Within r2SCAN, intermetallic Sc₅Rh₃ (Cmmm, No. 65) is found to have an E_f of -0.72 eV per atom.

Within r2SCAN, intermetallic Mg₆Ir₇Al₁₆ (Fm3̄m, No. 225) is found to have an Ir–Al nearest-neighbor distance of 2.50 Å and a Mg–Al nearest-neighbor distance of 2.94 Å.

the barium palladium hydride BaPd₃H₆ (R3, No. 146) was studied in r2SCAN, where its Pd–H nearest-neighbor distance equals 1.74 Å and its Ba–H nearest-neighbor distance equals 2.68 Å.

Within r2SCAN+rVV10 shifted to the HSE06 gap, C₁₂H₁₂CdI₂N₂ (C2/c, No. 15) is found to have a lowest photon energy with direct absorption coefficient α_dir ≥ 1 μm⁻¹ of 3.29 eV, a computed E_onset − E_g of 0.07 eV, a lowest photon energy with direct absorption coefficient α_dir ≥ 10 μm⁻¹ of 3.89 eV, an α at 589 nm (direct transitions only) of 0.00 per μm and an ideal PCE at 0.5 μm absorber thickness (direct transitions only) of 2.1 %.

the copper nickel oxide Cu₃NiO₆ (Cmmm, No. 65) was studied in r2SCAN+U, where its ρλ along the worst axis equals 64.9 ×10⁻¹⁶ Ω m² and its spin polarization P of the electric current equals 13 %.

Within r2SCAN shifted to the HSE06 gap, the cesium gold bromide Cs₃Au₂Br (Immm, No. 71) is found to have a RI at 589 nm (along a) of 2.04, a refractive index for 589 nm light polarised parallel to the b-axis of 2.05 and a c-axis refractive index at 589 nm of 2.03.

Within r2SCAN, the sodium scandium indium oxide Na₃Sc₂InO₆ (C2/m, No. 12) is found to have an E_f of -2.68 eV per atom.

CoKP₃O₉ (P6̄c2, No. 188) was studied in r2SCAN+U, where its K-site V_zz equals 2.68 ×10²¹ V/m², its EFG asymmetry parameter η at the K site equals 0.00, its K quadrupolar coupling magnitude equals 3.90 MHz, its position of the highest-frequency peak in the potassium NQR spectrum equals 1.95 MHz, its Co-site V_zz equals 9.26 ×10²¹ V/m² and its EFG asymmetry parameter η at the Co site equals 0.00.

intermetallic Ba₂Ag₂Al₃ (C2/m, No. 12) was studied in r2SCAN (remark: metallic, and in good metals electrons carry most of the heat), where its B/G equals 2.53, its longitudinal speed of sound equals 3.45 km/s, its shear sound velocity equals 1.75 km/s, its mean sound speed equals 1.97 km/s, its θ_D equals 191 K and its κ_min equals 0.41 W m⁻¹ K⁻¹.

Within r2SCAN, SrCu2GeSi (I4mm) is found to have a small-sphere absorption in water over the 400–700 nm range of 18 μm²/μm³ and a small-sphere absorption in water over the 700–1350 nm range of 11 μm²/μm³.

Within r2SCAN, Sr2MgAg2 (C2/c) is found to have a DOS at E_F of 0.54 per eV per atom.

WRb₂Br₅Cl (Fmm2, No. 42) was studied in r2SCAN+U+rVV10, where its n-type DOS effective mass equals 2.4 mₑ, its conduction-band effective DOS at 300 K equals 9.1e+19 per cm³, its gap to the next-higher conduction band in the same spin channel equals 1.03 eV, its hole effective mass m_h* equals 6.4 mₑ, its hole density-of-states effective mass equals 8.4 mₑ and its effective valence band density of states (300 K) equals 6.2e+20 per cm³.

Within r2SCAN+U, Ca2TiMoO6 (P21/c) is found to have a ΔE to next VB (same spin) of 0.00 eV.

Within r2SCAN, Ca2MgNiGa6 (P-3m1) is found to have an imaginary part of the interband dielectric function at 0.5 eV of 58, an imaginary part of the interband dielectric function at 0.75 eV of 47, an imaginary part of the interband dielectric function at 1 eV of 39, an imaginary part of the interband dielectric function at 1.25 eV of 33, an imaginary part of the interband dielectric function at 1.5 eV of 23 and an imaginary part of the interband dielectric function at 2 eV of 15.

ordered BaTe₀.₅Se₀.₅ (P4/mmm, No. 123) was studied in r2SCAN+rVV10, where its effective mass of electrons equals 0.40 mₑ.

Cd₄SeF₆ (R3̄m, No. 166) was studied in r2SCAN shifted to the HSE06 gap, where its n(E ⊥ c) at 589 nm equals 2.08 and its c-axis refractive index at 589 nm equals 1.97.

intermetallic V₂MoRu₃ (P4/mmm, No. 123) was studied in r2SCAN, where its ⟨ε_2^inter⟩ (800–2500 nm) equals 61.

intermetallic Sc₁₂RhIn₃ (P4/mmm, No. 123) was studied in r2SCAN, where its n(Sc 3d) per atom summed over filled states equals 1.8, its centroid of the occupied Sc 3d PDOS (E_F = 0) equals -1.17 eV, its n(Rh 4d) per atom summed over filled states equals 8.4, its centroid of the occupied Rh 4d PDOS (E_F = 0) equals -2.54 eV, its n(In 5s) per atom summed over filled states equals 1.3 and its centroid of the occupied In 5s PDOS (E_F = 0) equals -5.84 eV.

ordered Mg₀.₅Zn₀.₅Ag₃ (P6̄m2, No. 187) was studied in r2SCAN, where its n(Ag 4d) per atom summed over filled states equals 9.9, its centroid of the occupied Ag 4d PDOS (E_F = 0) equals -5.05 eV, its n(Zn 3d) per atom summed over filled states equals 10 and its centroid of the occupied Zn 3d PDOS (E_F = 0) equals -7.60 eV.

Within r2SCAN, intermetallic Mg₅Ni₆Ga (Immm, No. 71) is found to have an average QTAIM charge of Mg of 1.56 e, an average QTAIM charge of Ni of -1.31 e and an average QTAIM charge of Ga of 0.03 e.

Within r2SCAN, intermetallic Ru₄Al₁₃ (C2/m, No. 12) is found to have a shear elastic modulus of 86.9 GPa, an elastic modulus of 216 GPa, a lateral contraction ratio ν of 0.25, a D_calc of 4.81 g/cm3, an inverse volume compressibility of 141 GPa and an A_U of 0.13.

K4Pa3PuTe8 (R-3m) was studied in r2SCAN+rVV10, where its average QTAIM charge of K equals 0.79 e, its average QTAIM charge of Pa equals 1.77 e, its average QTAIM charge of Pu equals 1.47 e and its average QTAIM charge of Te equals -1.24 e.

Within r2SCAN+rVV10, PaH₂I₂ (R3̄m, No. 166) is found to have a Pa–H nearest-neighbor distance of 2.26 Å and a H–I nearest-neighbor distance of 2.74 Å.

the plutonium germanide PuGe₂ (I4₁/amd, No. 141) was studied in r2SCAN, where its average volume per atom equals 21.9 Å3/atom. Experimentally, PuGe2 (I41/amd) has a volume of 19.36 Å³/atom (diffraction).